W2CoIr in Pmma, -2.25% biaxial strain in the (010) plane | DFT (r2SCAN) | V/N 13.6 Å3/atom
Ta8Ru3Zn intermetallic in P4/mmm | DFT-PBEsol | compression modulus 236 GPa
BeCu2SnTe4 in I-4 | DFT-PBEsol | formation enthalpy -0.16 eV per atom
Cu5AuSn2 intermetallic in Amm2, -1.5% biaxial strain in the (001) plane | DFT-PBEsol | calculated energy band gap 0.00 eV
AlGa2PSe3 in Cm | GW (G₀W₀@r²SCAN) | calculated minimum direct band gap 1.975 eV
AsISe in P-1, on the lattice of AsSI | DD-r²SCANH | calculated minimum direct band gap 1.439 eV
BaTiS4 (barium titanium sulfide) in C2/c, +1% biaxial strain in the (100) plane | DFT (r2SCAN) | strain energy 1.193 meV/atom | mean in-plane stress (negative in compression) 0.757 GPa
beta-Ga2Se3 in Cc | DFT-PBEsol | V/N 24.5 Å3/atom [lab value: volume 24.56 Å³/atom (diffraction)]